First-principles data

- CdMg2Se4Zn in No. 123, biaxial ε_∥ = -1.5%, (110) plane: r²SCAN volume 20.4 Å³/atom
- O2Si in No. 46, external pressure of 16 GPa: non-SCC DFTB (tight binding) volume 10.4 Å³/atom; vs expt.: O2Si (P3221) at ambient pressure: volume 12.56 Å³/atom (diffraction)